Simulation summary

Crystal & Space group & Case & Functional & Remark & Volume [Å3/atom] & measured \\
\hline
K4BeAs2 & R-3m, No. 166 & - & SevenNet-l3i5 (machine-learned potential) & - & 35.6 & volume = 34.33 Å³/atom (diffraction) \\
V3Ge & P4/mmm, No. 123 & - & HSE06 hybrid DFT & - & 13.2 & V3Ge (Pm-3n): volume = 13.55 Å³/atom (diffraction) \\
spinel copper(II) gallate & - & - & PET-OMat-S (machine-learned potential) & - & 10.8 & - \\
monoclinic copper germanium sulfide & - & (010) plane strained biaxially by +1.5% & r2SCAN meta-GGA & - & 18.6 & - \\
Zn3TeS2 & I2_12_12_1, No. 24 & (001) plane strained biaxially by +2% & r2SCAN meta-GGA & - & 20.7 & - \\
NbWAl & Imma, No. 74 & - & HSE12s+SOC & - & 16.4 & - \\
WTiSiN & Pmm2, No. 25 & - & PET-MAD-S 1.6 (machine-learned potential) & - & 12.7 & - \\
TaSTe & F-43m, No. 216 & - & r2SCAN meta-GGA & - & 24.8 & - \\
alpha-quartz silicon dioxide & P3_121, No. 152 & - & non-SCC DFTB (tight binding) & - & 12.3 & volume = 12.56 Å³/atom (diffraction) \\
Ru2CoAl4 & R-3m & -1% uniaxial strain along [11-20] & HSE06 hybrid DFT & - & 13.9 & - \\
Al2Hf2O7 & C2/m, No. 12 & - & DFT (PBEsol) & - & 12.1 & - \\
Fe3RuPt4 & I4/mmm, No. 139 & - & r2SCAN meta-GGA & not the ground state & 14.1 & - \\
BaCaScNbO6 & F-43m & - & MACE-MPA-0 (machine-learned potential) & - & 13.9 & - \\
Pd2CuSn4 & R-3m, No. 166 & (10-10) plane strained biaxially by +0.8% & MACE-MPA-0 (machine-learned potential) & - & 21.7 & - \\
Ru2Ni & P-3m1, No. 164 & (0001) plane strained biaxially by +1.6% & DFT (PBEsol) & - & 12.9 & - \\
CaGa2Te4 & P-42m & - & r2SCAN meta-GGA & - & 36.9 & - \\